Simulation summary

Within HSE, the (131) facet of lead selenide in Cmcm, No. 63 (PbSe-terminated, with PbSe beneath, from the bulk band edges) is found to have an E_vac − E_VBM of 4.99 eV.
The (001) facet of Hf2Pd2InSb in I-42d, No. 122 (Hf2InSb-terminated, with 2 Pd beneath, from the bulk band edges) was studied in HSE, where its E_vac − E_VBM equals 4.38 eV.
Within HSE, the (100) facet of ZrSe2S in P2_1/m, No. 11 (Se-terminated, with Zr beneath, from the bulk band edges) is found to have an E_vac − E_VBM of 5.75 eV.
The (010) surface of Fe2P2O7 in P-1 (ending in 2 O over Fe, from the bulk band edges) was studied in r2SCAN+U, where its E_vac − E_VBM equals 5.66 eV.
Within r²SCAN, the (100) facet of Ta9VO25 in I-4, No. 82 (terminated by half a plane of O, with TaO2 beneath, from the bulk band edges) is found to have an E_vac − E_VBM of 7.68 eV.
Within r²SCAN, the (10-10) surface of InAlO3 in P63/mmc (ending in AlO2 over In2O2, from the bulk band edges) is found to have an E_vac − E_VBM of 6.24 eV.
Within r²SCAN, the (111) facet of silica in I-43m, No. 217 (terminated by half a plane of O, with O beneath, from the bulk band edges) is found to have an E_vac − E_VBM of 9.39 eV. Experimentally, SiO2 (amorphous) has an ionisation energy of 9.4 eV.
The (100) facet of C5H8O5Zn in P2_1/c, No. 14 (H-terminated, with H beneath, from the bulk band edges) was studied in HSE, where its E_vac − E_VBM equals 7.12 eV.
The (010) surface of Cu2CdSiSeS3 in Cm (ending in Cu over S, from the bulk band edges) was studied in r²SCAN, where its E_vac − E_VBM equals 5.60 eV.
Within r²SCAN, the (001) facet of Ti3Ni4Sb4 in I-42m, No. 121 (terminated by half a plane of Ni, with TiSb2 beneath, from the bulk band edges) is found to have an E_vac − E_VBM of 4.65 eV.
Within r²SCAN, the (21-34) facet of Tm6ReO12 in R-3, No. 148 (Tm6ReO12-terminated, with Tm6ReO12 beneath, from the bulk band edges) (remark: 4f levels left out) is found to have an E_vac − E_VBM of 4.16 eV.
Within HSE, the (010) surface of LiSr3IrO6 in C2/c (ending in 2 Sr over 2 O, from the bulk band edges) is found to have an E_vac − E_VBM of 3.26 eV.
The (101) facet of chalcopyrite silver indium sulfide (Ag-terminated, with S beneath, from the bulk band edges) was studied in r²SCAN, where its E_vac − E_VBM equals 5.82 eV.
Within HSE, the (210) facet of ordered Mg0.25Cd0.75Se in P-43m, No. 215 (terminated by half a plane of Cd, with half a plane of Se, Mg (out of MgCd) and 2 Se beneath, from the bulk band edges) is found to have an E_vac − E_VBM of 6.12 eV.
The (111) facet of C10H8O6Zn in C2/c, No. 15 (terminated by H (out of HC2), with H (out of H2C2), HC (out of ZnHCO3), H, H, HO, C, ZnO3 (out of ZnHCO3), HC2 (out of H2C2), 2 C (out of HC2) and HO2 beneath, from the bulk band edges) was studied in r2SCAN+rVV10, where its E_vac − E_VBM equals 5.37 eV.
Within r2SCAN+rVV10, the (100) facet of Ag(AsF6)2 in P-1, No. 2 (F-terminated, with 2 F beneath, from the bulk band edges) is found to have an E_vac − E_VBM of 10.12 eV.
The (0001) surface of BaZn(CO3)F2 in P63/m (ending in F over Ba, from the bulk band edges) was studied in HSE, where its E_vac − E_VBM equals 7.07 eV.
The (111) facet of rock-salt manganese telluride in Fm-3m, No. 225 (terminated by half a plane of Mn, with Te beneath, from the bulk band edges) was studied in HSE, where its E_vac − E_VBM equals 5.61 eV. In the lab, MnTe (P63mc) shows an ionisation energy of 5 eV (film, UPS work function plus XPS valence-band maximum).
The (110) facet of Cu2AlBS4 in I-4, No. 82 (S-terminated, with CuAl beneath, from the bulk band edges) was studied in r²SCAN, where its E_vac − E_VBM equals 5.55 eV.
Within r2SCAN+rVV10, the (0001) facet of In2VTe4 in P-3m1, No. 164 (Te-terminated, with In beneath, from the bulk band edges) is found to have an E_vac − E_VBM of 4.50 eV.
Within r²SCAN, the (010) surface of Rb4P2S6·6H2O in P21/c (ending in RbO over SH2, from the bulk band edges) is found to have an E_vac − E_VBM of 5.09 eV.
The (010) surface of C10H8N14Zn in P-1 (ending in N (out of 3 N) over N (out of HN2), half a plane of H, HN (out of HN2), 2 N (out of 3 N) and H, from the bulk band edges) was studied in r2SCAN+rVV10, where its E_vac − E_VBM equals 5.65 eV.
Within HSE, the (110) facet of ZnAlCrS4 in Imma, No. 74 (terminated by half a plane of Zn, with 2 S beneath, from the bulk band edges) is found to have an E_vac − E_VBM of 6.76 eV.
The (21-31) facet of Sr6Rh5O15 in R32, No. 155 (Sr-terminated, with SrO, half a plane of O, O, Rh, O (out of SrO), O, RhO (out of RhO2) and SrO beneath, from the bulk band edges) was studied in HSE, where its E_vac − E_VBM equals 4.10 eV.